DFT results

With revPBE, we obtain for BaHo2O5Zn [#62] a lattice constant a of 12.455 Å, a lattice constant b of 5.765 Å and a lattice constant c of 7.171 Å. Experimentally, BaHo2O5Zn (Pnma) has a = 12.348, b = 5.715, c = 7.074 Å (diffraction, on the paper's own axes). With optB88-vdW, we obtain for Bi2Fe4O9 [Pbam] a lattice constant a of 7.937 Å, a lattice constant b of 8.542 Å and a lattice constant c of 6.027 Å. Experimentally, it has a = 7.94, b = 8.44, c = 6.01 Å (diffraction, on the paper's own axes). Calculations on O21Pb4Se6V2 [#43] with r²SCAN yield a lattice constant a of 12.310 Å and a lattice constant b of 25.043 Å. Measurements on it find a = 12.215, b = 25.029, c = 13.015 Å (296 K, diffraction, on the paper's own axes). Calculations on BrInSb2Se4 [#12] with HSE06+D3 yield a lattice constant a of 20.433 Å, a lattice constant b of 3.955 Å, a lattice constant c of 11.713 Å and a cell angle β of 118.20 degrees. In the lab, it shows a = 20.772, b = 4.002, c = 11.939 Å (293 K, X-ray diffraction, on the paper's own axes). Calculations on alpha-B4Na2O7 with r2SCAN+D4 yield a lattice constant a of 6.488 Å, a lattice constant b of 8.557 Å, a lattice constant c of 10.405 Å, a cell angle α of 93.30 degrees, a cell angle β of 94.87 degrees and a cell angle γ of 90.50 degrees. With r2SCANh, we obtain for AlNi2Ta [#225] a lattice constant a of 5.921 Å. Experimentally, it has a = 5.96 Å. With r2SCAN+D4, we obtain for CaFe4Sb12 [Im-3] a lattice constant a of 9.156 Å. As measured, it has a = 9.162 Å (filled skutterudite). Calculations on PdSe [#135] with OFR2 yield a lattice constant a of 11.611 Å and a lattice constant c of 7.018 Å. In the lab, it shows a = 11.565, c = 6.998 Å (153 K, diffraction). With r²SCAN, we obtain for demicheleite-(Br) (BiSBr) [Pnma] a lattice constant a of 8.369 Å, a lattice constant b of 4.084 Å and a lattice constant c of 10.134 Å. Experiment gives BiSBr (Pnma) a = 8.02, b = 4.01, c = 9.7 Å (diffraction, on the paper's own axes). With r2SCAN0, we obtain for hexagonal GaS a lattice constant a of 3.582 Å and a lattice constant c of 16.121 Å. Experimentally, it has a = 3.585 Å (GaS type). With r2SCAN-L, we obtain for GeIr [#62] a lattice constant a of 5.581 Å, a lattice constant b of 3.642 Å and a lattice constant c of 6.298 Å. As measured, it has a = 5.611, b = 3.49, c = 6.281 Å (diffraction, on the paper's own axes). With optB86b-vdW, we obtain for S3TaTl [#62] a lattice constant a of 9.208 Å, a lattice constant b of 3.497 Å and a lattice constant c of 14.285 Å. When it is measured, a = 9.228, b = 3.503, c = 14.209 Å (diffraction, on the paper's own axes). Calculations on H3InO3 [#148] with HSE06+D3 yield a lattice constant a of 11.237 Å and a lattice constant c of 6.812 Å. With RPBE, we obtain for Ga2GeNa2S6 [#43] a lattice constant a of 12.751 Å, a lattice constant b of 23.458 Å and a lattice constant c of 7.677 Å. Experimentally, Ga2GeNa2S6 (Fdd2) has a = 12.405, b = 22.73, c = 7.274 Å (293 K, diffraction, on the paper's own axes). With GGA-PBE, we obtain for InKS2 [#15] a lattice constant a of 11.203 Å, a lattice constant b of 11.199 Å, a lattice constant c of 15.296 Å and a cell angle β of 101.28 degrees. Calculations on wolframite-type NiO4W with revPBE yield a lattice constant a of 4.663 Å, a lattice constant b of 5.763 Å, a lattice constant c of 4.979 Å and a cell angle β of 90.17 degrees. In experiments on it, a = 4.599, b = 5.664 Å (monoclinic wolframite, 300 K, powder XRD, on the paper's own axes). With optB86b-vdW, we obtain for RuO2 [P42/mnm] a lattice constant a of 4.490 Å and a lattice constant c of 3.116 Å. Measurements on RuO2 (P42/mnm) find a = 4.51, c = 3.11 Å (tetragonal). Calculations on Rb2Zn3(SeO3)4 [P21/c] with HSE06+D3 yield a lattice constant a of 14.054 Å, a lattice constant b of 7.001 Å, a lattice constant c of 14.536 Å and a cell angle β of 94.24 degrees. Calculations on LuSi [Cmcm] with vdW-DF-cx yield a lattice constant a of 4.111 Å, a lattice constant b of 10.189 Å and a lattice constant c of 3.733 Å. In the lab, LuSi (Cmcm) shows a = 4.15, c = 3.75 Å (on the paper's own axes). With HSE06+D3, we obtain for AlB2-type B2Nb a lattice constant a of 3.066 Å and a lattice constant c of 3.248 Å. In the lab, B2Nb (P6/mmm) shows a = 3.086, c = 3.318 Å (AlB2 type). Calculations on Th3P4-type La3Te4 with HSE06+D3 yield a lattice constant a of 9.447 Å. Experimentally, La3Te4 (I-43d) has a = 9.621 Å (Th3P4 type). Calculations on 3R-ZrCl2 [R3m] with HSE yield a lattice constant a of 3.387 Å and a lattice constant c of 22.328 Å. Experiment gives it a = 3.382, c = 19.378 Å (3-layer polytype, single crystal, single-crystal X-ray diffraction). Calculations on Pb3Y5 [#193] with BLYP yield a lattice constant a of 9.170 Å and a lattice constant c of 6.789 Å. With SCAN, we obtain for BiErO9W2 [#62] a lattice constant a of 31.710 Å, a lattice constant b of 5.603 Å and a lattice constant c of 3.940 Å. When it is measured, a = 32.112, b = 5.64, c = 3.958 Å (293 K, diffraction, on the paper's own axes).